DFT results

[DFT-PBE] NaLiNb₂O₆ (Cmmm): calculated band gap = 1.71 eV
[EAM (force field)] TiCo₂Al₂ (I4/mmm), ε_biax = +2% in the (001) plane: energy relative to the unstrained cell = 1.720 meV/atom, mean in-plane stress, positive in tension = 0.862 GPa
[DFT-PBE] PtPdSi (F4̄3m), -3% uniaxial strain parallel to [001] (remark: doubtful): density of states within about 0.2 eV of the Fermi level = 1.189 states/eV per atom, mean Fermi velocity = 3.279 10⁵ m/s, energy relative to the unstrained cell = -4.775 meV/atom, uniaxial stress, positive in tension = 19.80 GPa
[DFT-PBEsol] aktashite (Cu₆Hg₃As₄S₁₂), +3% uniaxial strain parallel to [0001]: lowest optical phonon at the zone centre (negative if imaginary) = 36.96 cm⁻¹
[DFT-PBE] KLaRu₂O₆ (P4/mmm), +1.2% uniaxial strain parallel to [001]: calculated band gap = 0.00 eV
[PBE+U] Na₂Ti₇V₂O₁₉ (C2/m): magnetic moment = 0.07 μB/atom
[DFT (LDA)] Se (P3₁21), ε_biax = +2% in the (0001) plane: energy relative to the unstrained cell = 2.050 meV/atom, mean in-plane stress, positive in tension = 0.782 GPa
[PW91+U] TlTiOSe (Pmm2): magnetic moment = 0.11 μB/atom
[CHGNet 0.3.0 (machine-learned potential)] Sn₄Ge₃C (P4̄3m): volume = 25.6 Å³/atom
[MACE-MPA-0+D3(BJ) (machine-learned potential)] layered hexagonal AlN (P63/mmc), -1.2% uniaxial strain along [0001]: volume = 9.6 Å³/atom [lab value: unstrained AlN (P63mc): volume = 10.43 Å³/atom (diffraction)]
[r2SCAN+rVV10] SnGeTe2 (P4mm): calculated band gap = 0.00 eV
[DFT-r2SCAN] MgSnGe2N4 (Cm), at 5 GPa: longest distance from Mg to its first shell of neighbours = 2.113 Å, change in volume = -4.131 %
[DFT-PBEsol] NiMo₂ (Fm3̄m): volume = 15.3 Å³/atom
[DFT (LDA)] MgZnO₂ (P4̄m2), ε_biax = -2% in the (001) plane: static dielectric constant = 7.0
[PET-MAD-S 1.6 (machine-learned potential)] SrZn2P2 (P-3m1), +3% shear strain between [11-20] and [0001]: lowest optical phonon at the zone centre (negative if imaginary) = 91.64 cm⁻¹
[SevenNet-l3i5+D3(BJ) (machine-learned potential)] HfSn2SiO8 (Cmm2), -1.5% uniaxial strain along [010]: energy relative to the unstrained cell = 3.599 meV/atom, uniaxial stress, positive in tension = -6.965 GPa
[PBE+U] RbKCrF₅ (C2/m): lattice constant a = 13.65 Å, lattice constant b = 5.831 Å, lattice constant c = 7.618 Å, β of the conventional cell = 118.4 °
[DFT-PBEsol] In₂Ga₃AlP₆ (Cm): calculated band gap = 1.10 eV
[PET-OMat-S (machine-learned potential)] YScN₂ (R3̄m): energy relative to the Cm order = -5.299 meV/atom
[DFT-PBEsol] Ni2AsBi (P-6m2), -0.75% biaxial strain in the (0001) plane: strain normal to the (0001) plane = 1.140 %
[DFT-PBE] YScAlN₃ (Imm2) (remark: without LO-TO splitting): highest zone-center phonon = 593 cm-1
[PBE0] NaFeF₃ (Cmcm), without spin polarization: calculated band gap = 5.51 eV
[DFT-PBEsol] Ga5AlP6 (P3m1), -1% uniaxial strain along [1-100]: electron effective mass = 0.31 m_e
[GW (G0W0@PBE)] TiNF (F-43m): calculated smallest direct gap = 3.364 eV
[DFT-r2SCAN] Pt₂Ir₂SiGe₃ (Pm), lattice parameters set to Pt₂Ni₂SiGe₃ values: density of states within about 0.2 eV of the Fermi level = 0.128 states/eV per atom
[AM05] Ag₂PdSnO₄ (I4̄m2): density of states within about 0.2 eV of the Fermi level = 0.317 states/eV per atom
[DFT (LDA)] BiAsPI (P3m1): calculated band gap = 0.00 eV
[DFT (LDA)] HfGeO₄ (P4̄m2): electron effective mass = 0.26 m_e
[DFT-PBEsol] OsFeSb₃As (Pm): shortest distance from As to its first shell of neighbours = 2.377 Å, longest distance from As to its first shell of neighbours = 2.783 Å
[DFT-r2SCAN] RuO2 (P42/mnm): density of states within about 0.2 eV of the Fermi level = 0.481 states/eV per atom, energy relative to the Pa-3 structure = -62.78 meV/atom
[PBE+SOC] InNaO (P4/mmm): calculated band gap = 0.00 eV
[DFT (LDA)] TiO₂ (P6₄22), ε_biax = -2% in the (0001) plane: hole mass (harmonic mean over directions) = 1.594 m_e, energy relative to the unstrained cell = 3.105 meV/atom, mean in-plane stress, positive in tension = -1.326 GPa [lab value: unstrained TiO2 (anatase, I41/amd): hole mass = 0.8 m_e]